Simulation summary

PBEsol gives CaTa2O6 (space group P4/mmm) an elastic constant C33 of 469.0 GPa, an elastic constant C44 of 53.99 GPa, a Poisson's ratio (Hill average) of 0.303, a longitudinal speed of sound in a polycrystal of 7.025 km/s, a transverse speed of sound in a polycrystal of 3.737 km/s and an elastic Debye temperature of 523.8 K.

r2SCAN gives ordered Mg₀.₇₅Cd₀.₂₅Se (space group R-3m) (fixed Mg₃ZnSe₄ cell) (remark: without LO-TO splitting) a highest zone-center phonon frequency of 339 cm-1.

r2SCAN predicts that ZnZrPbO₅ (space group P-1) has a volume of 12.9 Å³/atom.

PBEsol gives Sc2InN3 (space group Immm) (+2% uniaxial strain along [100]) a volume of 11.7 Å³/atom.

r2SCAN predicts that BaCu₂BP (space group I4mm) (fixed BaIr₂BP cell) has a resistivity times mean free path, ρλ (along c) of 38.36 10⁻¹⁶ Ω m².

HSE06 gives ordered ZnGeP₁.₅Sb₀.₅ (space group C2) a calculated smallest direct gap of 1.447 eV and a hole mass (harmonic mean over directions) of 0.187 m_e.

PBEsol gives PtPbBiO₆ (space group P312) (+2.4% biaxial strain in (0001), no Poisson relaxation) (remark: without LO-TO splitting) a highest zone-center phonon frequency of 542 cm-1.

r2SCAN predicts that WC-type RuB ((11-20) plane strained biaxially by +2.4%) has a density of states within about 0.2 eV of the Fermi level of 0.271 states/eV per atom, a mean Fermi velocity of 6.734 10⁵ m/s, an energy relative to the unstrained cell of 24.94 meV/atom and a mean in-plane stress, positive in tension of 15.96 GPa.

r2SCAN predicts that Ag₅In (space group P-62m) (remark: without LO-TO splitting) has a highest zone-center phonon frequency of 159 cm-1.

r2SCAN gives RbKTl2Cu4Te4 (space group C2/m) a volume of 28.9 Å³/atom.

HSE06 gives BaAuO₂ (space group P6₃/mmc) (shear strain of +2.25% between the [0001] and [11-20] directions) (remark: doubtful: the run may have ended in a false, metastable or unconverged electronic or spin state; without LO-TO splitting) a highest zone-center phonon frequency of 768 cm-1.

RPA@r2SCAN predicts that IrRhCdGa (space group F-43m) has a formation energy of -0.26 eV/atom.

LDA predicts that Ti₆Co₄CuAg (space group I4/mmm) has a density of states within about 0.4 eV of the Fermi level of 1.366 states/eV per atom and a largest spin moment on one atom of 0.000 μB.

LDA predicts that TiZn₂Sb (space group I-4m2) has a calculated band gap of 0.00 eV.

PBEsol gives ordered Ga₂.₅Al₀.₅NSb₂ (space group P3m1) a volume of 22.6 Å³/atom.

LDA gives cristobalite-type AlPO₄ (space group I-4) ((001) plane strained biaxially by -2%) a volume of 14.8 Å³/atom. When unstrained AlPO4 (P3121) is measured, the volume is 12.89 Å³/atom (diffraction).

HSE06 predicts that Al₄NPSb₂ (space group Pm) has a density of states within about 0.2 eV of the Fermi level of 0.073 states/eV per atom.

r2SCAN+D4 predicts that Sb2Te2S (space group C2/m) has a calculated band gap of 0.26 eV.

PBEsol predicts that ordered TiAsTe₀.₂₅Se₀.₇₅ (space group C2) (remark: doubtful: it relaxed to a cell whose proportions differ from the given one's by over 8%) has a formation energy of -0.90 eV/atom.

r2SCAN gives Ba4SnP (space group P4/mmm) (remark: doubtful) a phonon-limited resistivity at 300 K of 93.7 μΩ cm.

HSE06 gives Hg7S3SeTe3 (space group R3m) a calculated band gap of 0.00 eV.

PBEsol predicts that TiVPd₈ (space group P4/m) has a density of states within about 0.4 eV of the Fermi level of 0.987 states/eV per atom, a spin polarisation near the Fermi level of 0.66 % and an energy of mixing from TiPd4 and VPd4 in the I4/m structure of 3.123 meV/atom.

HSE06 predicts that ZrTiV2Si2 (space group P4mm) (on the lattice of ZrTiTa2Si2) (remark: without LO-TO splitting) has a highest zone-center phonon frequency of 351 cm-1.

HSEsol predicts that NiIn (space group P6/mmm) (fixed CuIn cell) (remark: without LO-TO splitting) has a highest zone-center phonon frequency of 216 cm-1.